How well do first-principles methods describe CaReO4Cl·2H2O (Cmcm)?

Volume: calculated: r2SCAN meta-GGA 12.77 Å³/atom | expt.: 12.69 Å³/atom (85 K, diffraction)